According to LDA, the (100) surface of In5N2P2Sb (space group I-4m2, no. 119) (5.9-Å-thick slab) has a work function Φ of 4.66 eV.

At the BEEF-vdW level, MnRh6Cd3In2 (space group Cmmm, no. 65) shows an electronic DOS in a window of about ±0.4 eV centered on the Fermi energy of 0.617 states/eV per atom, a spin polarisation of the electronic states near the Fermi level of 17.62 % and a highest spin magnetic moment among all atomic sites of 3.885 Bohr magnetons.

According to r2SCAN, the (110) surface of RhZn8 (space group I4/mmm) (11.5 Å film) (remark: doubtful) has an electronic DOS in a window of about ±0.2 eV centered on the Fermi energy of 0.322 states/eV per atom.

According to PBEsol+D3, the (010) surface of K2PbSeTe (space group P21/m, no. 11) (9.0-Å-thick slab) has an ionization energy of 3.78 eV.

At the PBEsol level, a (101) film of BaSr2In3 (about 8 Å thick ({310} on the underlying cubic axes), with Al for the outermost In) shows an average nearest-neighbour interatomic distance of 3.286 Å, a thickness between the outermost atoms of 6.088 Å and a nearest-neighbor distance between a substituted site and the rest of the film of 2.909 Å.

According to SG4, Bi incorporated on the Nb sublattice (Bi_Nb) (7-fold site) in Nb5Se4 (space group I4/m, no. 87) (1/15 substitution) has an electronic DOS in a window of about ±0.4 eV centered on the Fermi energy of 0.545 states/eV per atom.

At the r²SCAN+SOC level, Zr incorporated on the Sc sublattice (Zr_Sc) (14-fold site) in Sc3VRu4 (space group P4/mmm, no. 123) (1/12 substitution) (remark: doubtful) shows an electronic DOS in a window of about ±0.4 eV centered on the Fermi energy of 0.509 states/eV per atom.

At the r2SCAN level, the neutral Cd self-interstitial (Cd_i) in Ra2CdBi2 (space group Ibam, no. 72) (30-atom host supercell) shows a calculated gap between the highest occupied and lowest unoccupied levels of 0.000 eV.

At the r²SCAN-L level, VIr3 (space group Pm-3m, no. 221) shows an electronic DOS in a window of about ±0.4 eV centered on the Fermi energy of 0.678 states/eV per atom.

According to r²SCAN+rVV10, Ge incorporated on the Mn sublattice (Ge_Mn) (next to 3 F and 3 S) in LiMn3S4F2 (space group P-3m1, no. 164) (1/9 substitution) has a substitution energy E_sub of 1.68 eV.

At the v2-sregTM level, a neutral Ca vacancy defect (Vac_Ca) in Ca4RhPd3 (space group P4/mmm, no. 123) (32-atom host supercell) shows an electronic DOS in a window of about ±0.4 eV centered on the Fermi energy of 0.413 states/eV per atom.

At the r²SCAN+SOC level, La4CuZn (space group P4/mmm, no. 123) shows an electronic DOS in a window of about ±0.2 eV centered on the Fermi energy of 1.169 states/eV per atom.

Measurements on bulk GaTaO4 (P2/c) find a band gap of 4.61 eV (powder, diffuse reflectance). At the HSE06 level, the (110) surface of GaTaO4 (space group Pnc2, no. 30) (8.5-Å-thick slab) shows a calculated energy gap of 5.06 eV.

At the MACE-MPA-0 (machine-learned potential) level, the (101) surface of Ti3Mo2Co (space group P4/mmm, no. 123) (11.6-Å-thick slab) shows a γ_surf of 2.40 J/m².

According to SOGGA, Al incorporated on the Sn sublattice (Al_Sn) (site 3 of 5) in Sn7GeO8 (space group P4mm, no. 99) (1/14 substitution) has a calculated widest band gap in the vicinity of the Fermi level of 0.347 eV and a calculated gap between the highest occupied and lowest unoccupied levels of 0.000 eV.

At the HSE06 level, the (11-20) surface of Zr4RuAlC2 (space group P-6m2, no. 187) (8.1-Å-thick slab) shows an electronic DOS in a window of about ±0.2 eV centered on the Fermi energy of 0.444 states/eV per atom.